{"compound": "rhombohedral SnGe4SeTe4", "space_group": "R3m", "method": "LAK", "calculated band gap [eV]": 0.6}
{"compound": "monoclinic Ba8NBi4F", "space_group": "C2/m", "system": "uniaxial [001] strain of +1%, laterally clamped", "method": "AM05", "E(ε) − E(0) [meV atom⁻¹]": 0.736, "longitudinal stress in uniaxial tension (+) or compression (−) [GPa]": 0.608}
{"compound": "rhombohedral Hf2Ti2CN3", "space_group": "R-3m", "method": "DFT (PBEsol)", "electronic DOS in a window of about ±0.2 eV centered on the Fermi energy [states/eV per atom]": 0.310}
{"compound": "rhombohedral ZnHgSeTe", "space_group": "R3m", "method": "DFT (PBEsol)", "atomic volume [Å³ per atom]": 28}
{"compound": "tetragonal BaAl2ZrO6", "space_group": "P4/mmm", "method": "MACE-MPA-0+D3(BJ) (machine-learned potential)", "heat of formation [eV/atom]": -3.1}
{"compound": "hexagonal chromium mononitride (CrN)", "space_group": "P-6m2", "system": "+2.4% isotropic strain within the (11-20) plane", "method": "DFT (PBE)", "electronic DOS in a window of about ±0.2 eV centered on the Fermi energy [states/eV per atom]": 0.725, "average electron speed at the Fermi level [10⁵ m/s]": 3.231, "E(ε) − E(0) [meV atom⁻¹]": 23.10, "average in-plane stress (σxx + σyy)/2 (tensile > 0) [GPa]": 19.19}
{"compound": "cubic cobalt gallate (CoGa2O4)", "space_group": "Fd-3m", "system": "uniaxial [110] strain of +2%, laterally clamped", "method": "DFT (PBE)", "remark": "doubtful", "hole effective mass mh* harmonically averaged over directions [m0]": 3.366}
{"compound": "delafossite copper indium oxide", "space_group": "R-3m", "system": "-2% isotropic strain within the (0001) plane", "method": "AM05+U", "calculated band gap [eV]": 0.5}
{"compound": "TiCrN2", "space_group": "R-3m", "method": "rSCAN", "total magnetic moment per atom [μB per atom]": 0.5}
{"compound": "MoCr2Si6", "space_group": "C222", "system": "-0.5% biaxial strain in the (010) plane", "method": "DFT (PBEsol)", "E(ε) − E(0) [meV atom⁻¹]": 1.062, "average in-plane stress (σxx + σyy)/2 (tensile > 0) [GPa]": -2.538}
{"compound": "VTaO4", "space_group": "Cmmm", "system": "+1% biaxial strain in the (100) plane, other dimensions held", "method": "DFT-LDA", "electronic DOS in a window of about ±0.2 eV centered on the Fermi energy [states/eV per atom]": 0.617, "DOS spin polarization near EF [%]": 94.43, "maximum atom-resolved spin moment [μB]": 1.748}
{"compound": "HfZr2Nb2N5", "space_group": "R3m", "system": "-0.8% biaxial strain in the (0001) plane", "method": "r2SCAN meta-GGA", "electronic DOS in a window of about ±0.2 eV centered on the Fermi energy [states/eV per atom]": 0.331, "E(ε) − E(0) [meV atom⁻¹]": 1.968, "average in-plane stress (σxx + σyy)/2 (tensile > 0) [GPa]": -3.637}
{"compound": "monoclinic Si2CO6", "space_group": "C2", "method": "MACE-MPA-0 (machine-learned potential)", "K0 [GPa]": 90}
{"compound": "Ga4TeSeS2", "space_group": "P3m1", "system": "+1% biaxial strain in the (0001) plane", "method": "rVV10", "E(ε) − E(0) [meV atom⁻¹]": 1.537, "average in-plane stress (σxx + σyy)/2 (tensile > 0) [GPa]": 0.949}
{"compound": "monoclinic V3Mn3Sn2", "space_group": "Pm", "system": "external pressure of 5 GPa", "method": "r2SCAN meta-GGA", "remark": "doubtful", "total magnetic moment per atom [μB per atom]": 0.7}
{"compound": "chalcopyrite magnesium silicon nitride", "system": "+2.25% isotropic strain within the (001) plane", "method": "DFT (PBE)", "remark": "without LO-TO splitting", "highest-frequency Γ mode without LO–TO splitting [cm^-1]": 842, "observed": "unstrained MgSiN2 (wurtzite-derived orthorhombic, Pna21): highest zone-centre phonon 1026 cm⁻¹ (powder, Raman)"}
{"compound": "nickel dibromide (NiBr2)", "system": "sheet, +2% in-plane uniaxial strain perpendicular to the shortest lattice vector", "method": "DFT (PBEsol)", "conduction band minimum below the vacuum level [eV]": 5.2}
{"compound": "tetragonal Sr2TiSnO6", "space_group": "P4/mmm", "system": "ε_[100] = +1%, uniaxial", "method": "DFT (PBEsol)", "atomic volume [Å³ per atom]": 13}
{"compound": "tetragonal TiTaO4", "space_group": "P-4m2", "method": "DFT (PBEsol)", "electronic DOS in a window of about ±0.2 eV centered on the Fermi energy [states/eV per atom]": 0.743, "DOS spin polarization near EF [%]": 81.57, "maximum atom-resolved spin moment [μB]": 0.666}
{"compound": "monoclinic TaNb3VN5", "space_group": "Cm", "method": "r2SCAN meta-GGA", "lattice parameter along the a axis [Å]": 7.593, "lattice parameter b [Å]": 2.919, "c lattice constant [Å]": 9.880, "calculated density [g/cm3]": 9.241, "avg. NN distance rNN [Å]": 2.164, "conventional unit cell angle β [°]": 107.7}
{"compound": "orthorhombic Ag2In2SeTe3", "space_group": "Amm2", "method": "DFT (PBEsol)", "relative energy vs. C2 ordering [meV atom⁻¹]": 55.38}
{"compound": "trigonal VReSTe3", "space_group": "P3m1", "method": "r2SCAN meta-GGA", "calculated band gap [eV]": 0.0}
{"compound": "hexagonal silicon dioxide (SiO2)", "space_group": "P6222", "method": "SevenNet-l3i5 (machine-learned potential)", "energy relative to the P6322 phase [meV atom⁻¹]": 8.47}
{"compound": "tetragonal PbLaAlO4", "space_group": "I4mm", "method": "SevenNet-l3i5 (machine-learned potential)", "heat of formation [eV/atom]": -2.6}
{"compound": "CsCl-type RuSi", "space_group": "Pm-3m", "method": "DFT (PBEsol)", "calculated density [g/cm3]": 8.715, "avg. NN distance rNN [Å]": 2.519, "lattice parameter along the a axis [Å]": 2.909, "average Ru-site bond length (8 nearest neighbors) [Å]": 2.519, "observed": "density 8.5 g/cm³ (β, B2), a = 2.9 Å (α, CsCl type)"}
{"compound": "trigonal Pb2ZnSeTe2", "space_group": "P3m1", "method": "DFT (PBE)", "average electron effective mass [m0]": 0.19}
{"compound": "monoclinic GeHf3O8", "space_group": "C2", "system": "+3.38% shear deformation between [001] and [010]", "method": "DFT (PBEsol)", "avg. NN distance rNN [Å]": 1.850, "shortest O–neighbor distance in the first coordination shell [Å]": 1.745, "d_max from O to its first coordination shell [Å]": 1.945}
{"compound": "trigonal MgSnO2", "space_group": "P3m1", "system": "in the MgZnO2 lattice", "method": "DFT (PBE)", "avg. NN distance rNN [Å]": 1.950, "average Sn-site bond length (4 nearest neighbors) [Å]": 2.181}
{"compound": "orthorhombic TaMo3Se8", "space_group": "Imm2", "system": "+1% isotropic strain within the (010) plane", "method": "PBE+D3(BJ)", "remark": "doubtful", "electronic DOS in a window of about ±0.4 eV centered on the Fermi energy [states/eV per atom]": 0.264}
{"compound": "trigonal Pt2S3Se", "space_group": "P3m1", "method": "DFT-LDA", "atomic volume [Å³ per atom]": 17}
{"compound": "tetragonal tungstic oxide (WO3)", "space_group": "P-421m", "method": "SCAN", "atomic volume [Å³ per atom]": 14, "observed": "WO3 (P21/c): volume 13.24 Å³/atom (diffraction)"}
{"compound": "trigonal HgCdSTe", "space_group": "P3m1", "method": "Stillinger-Weber (force field)", "remark": "without LO-TO splitting", "highest-frequency Γ mode without LO–TO splitting [cm^-1]": 328}